cubic double perovskite Ba$_2$YNbO$_6$, +1% biaxial strain in the (111) plane
functional: PET-MAD-S 1.6+D3(BJ) (machine-learned potential)
remark: without LO-TO splitting
highest zone-center phonon frequency: 782 cm-1
lab value: unstrained Ba2YNbO6 (Fm-3m): highest zone-centre phonon = 806 cm⁻¹ (powder, Raman)

HgInAl in F-43m
functional: GGA-PBE
remark: without LO-TO splitting
highest zone-center phonon frequency: 140 cm-1

TiAgCoAl in Pmmm
functional: PET-OMat-S (machine-learned potential)
remark: without LO-TO splitting
highest zone-center phonon frequency: 337 cm-1

ZrTiSe2Te2, sheet, +3% biaxial strain in its plane
functional: PET-MAD-S 1.6 (machine-learned potential)
remark: without LO-TO splitting
highest zone-center phonon frequency: 247 cm-1